DFT-r2SCAN gives monoclinic nickel ruthenium silicide (NiRuSi₂) (#4) a mean atomic volume of 12.0 Å³ per atom.
r2SCAN+D4 gives rhombohedral germanium(II) selenide (GeSe) (#166) a mean atomic volume of 27.8 Å³ per atom. Experimentally, GeSe (Pnma) has a volume of 22.91 Å³/atom (diffraction).
r2SCAN+rVV10 predicts that hexagonal intermetallic Hg₂Cd (#194) has a mean atomic volume of 23.0 Å³ per atom.
r2SCAN+U gives monoclinic zinc nickel iron oxide (Zn₅Ni₂₄FeO₃₀) (#12) a mean atomic volume of 9.3 Å³ per atom.
optB86b-vdW predicts that trigonal Nb₃Si₂Se₄S₂F₆ (#143) has a mean atomic volume of 18.9 Å³ per atom.
DFT-r2SCAN gives Gd₃Al₅O₁₂ garnet a mean atomic volume of 11.1 Å³ per atom.
DFT-r2SCAN gives monoclinic silver platinum hafnium selenide (Ag₂Pt₃HfSe₆) (#8) a mean atomic volume of 21.2 Å³ per atom.
DFT-r2SCAN predicts that rhombohedral intermetallic La₁₂RuIr₆ (#148) has a mean atomic volume of 30.4 Å³ per atom.
DFT-PBEsol gives Y3OsC (Cmcm) a mean atomic volume of 20.3 Å³ per atom.
DFT-r2SCAN gives tetragonal zirconium cobalt silicide (ZrCo₄Si₂) (#136) a mean atomic volume of 12.6 Å³ per atom.
DFT-r2SCAN gives rhombohedral hafnium mercury nitride (Hf₃Hg₂N₂) (#166) a mean atomic volume of 15.8 Å³ per atom.
DFT-r2SCAN predicts that orthorhombic hafnium titanium nitride (HfTi₄N₆) (#63) has a mean atomic volume of 10.0 Å³ per atom.
DFT-r2SCAN predicts that Sc2Hf4Ta2C7O (R-3m) (no spin) has a mean atomic volume of 11.9 Å³ per atom.
DFT-r2SCAN predicts that AlF (F-43m) has a mean atomic volume of 20.6 Å³ per atom.
DFT-r2SCAN predicts that tetragonal gallium orthovanadate (GaVO₄) (#131) has a mean atomic volume of 11.2 Å³ per atom.
DFT-r2SCAN predicts that BaBiO3 (P-3) has a mean atomic volume of 19.6 Å³ per atom. Experimentally, BaBiO3 (C2/m) has a volume of 16.35 Å³/atom (diffraction).